First-principles data

Within GFN1-xTB (tight binding), CGeSi4 in P3m1 is found to have a lowest optical phonon at the zone centre (negative if imaginary) of 48.80 cm⁻¹. Sn2Ni3Cu3 in Fmmm was studied in WC, where its calculated band gap equals 0.00 eV. Within MS-PBEl, Rh5Ru in P4/mmm is found to have an energy of formation of 0.01 eV per atom. Al6P5As in C222 was studied in DFT-PBEsol, where its longitudinal speed of sound in a polycrystal equals 7.440 km/s, its transverse speed of sound in a polycrystal equals 4.144 km/s and its elastic Debye temperature equals 499.2 K. Within DFT-PBEsol, CuInSn in P63mc (on the lattice of AuInSn) is found to have a resistivity at 300 K of 22.8 μΩ cm. Within PET-OMat-S (machine-learned potential), Sn2In7 in P-31m (-0.8% (11-20) biaxial strain) is found to have an energy relative to the unstrained cell of 0.063 meV/atom and a mean in-plane stress, positive in tension of -0.053 GPa. Experimentally, NbScBa2O6 (Fm-3m) has a = 8.234 Å (X-ray powder diffraction). double perovskite NbScBa2O6 in Fm-3m was studied in hybrid DFT (HSE06), where its density equals 6.096 g/cm³, its mean distance to the nearest neighbour equals 2.185 Å, its lattice constant a equals 8.213 Å and its mean distance from the Ba site to its 3 nearest neighbours equals 2.904 Å. Within r2SCAN+rVV10, HgSnSe2 in Pmmn is found to have a reflectance at 589 nm of 46.32 %, a refractive index at 589 nm of 4.603, a refractive index at 193 nm of 1.528 and an extinction coefficient at 193 nm of 1.875. Within PET-OMAD-S+D3(BJ) (machine-learned potential), Al4Se3S3 in P1 is found to have a transverse speed of sound in a polycrystal of 2.780 km/s and an elastic Debye temperature of 328.9 K. FePd4Au in Pmmm was studied in hybrid DFT (HSE06), where its volume equals 15.1 Å³ per atom. Within hybrid DFT (HSE06), In2Al2P3As in P-4m2 (+3% uniaxial strain along [110]) (remark: without LO-TO splitting) is found to have a top optical phonon of 417 cm⁻¹. Within HISS, TiS2 in P42/mnm (at 4 GPa) (remark: doubtful) is found to have a calculated smallest direct gap of 0.586 eV. Within HISS, ScBaSiF in P4/nmm (-0.75% (100) biaxial strain) (remark: doubtful: the k-points may have missed a band edge, or a crossing of bands) is found to have a calculated smallest direct gap of 1.671 eV. AuIr2Y3 in P4/mmm was studied in hybrid DFT (HSE06), where its energy of formation equals -0.93 eV per atom. Within DFT (r2SCAN), Zr4RuCu in Cmmm (+1% biaxial strain in the (100) plane, other dimensions held) (remark: without LO-TO splitting) is found to have a top optical phonon of 222 cm⁻¹. Within r2SCAN0, Tl3YLa2S3TeSe2 in P1 is found to have a volume of 30.9 Å³ per atom. ZnHg2Mg2S5 in R3m (-2.25% (11-20) biaxial strain) was studied in hybrid DFT (HSE06), where its volume equals 22.9 Å³ per atom. Within hybrid DFT (HSE06), SnGa2Zn2 in P-3m1 (remark: doubtful: it relaxed to a cell whose proportions differ from the given one's by over 8%) is found to have a density of states within about 0.2 eV of the Fermi level of 0.386 states/eV per atom. GdSbO4 in P2/c was studied in r2SCANh, where its calculated band gap equals 4.00 eV. ZnMg3S2Te2 in R3m was studied in DFT-PBEsol, where its energy of formation equals -0.96 eV per atom. Hf3Te in Pm-3m was studied in HISS, where its calculated band gap equals 0.00 eV. Within mBEEF, Sn2CaSe2S in Amm2 is found to have an energy of formation of -0.96 eV per atom. LuLiC2O6 in R-3 was studied in DFT (LDA), where its volume equals 9.9 Å³ per atom. IrTi3 in Cmcm was studied in DFT (LDA), where its density of states within about 0.2 eV of the Fermi level equals 1.009 states/eV per atom.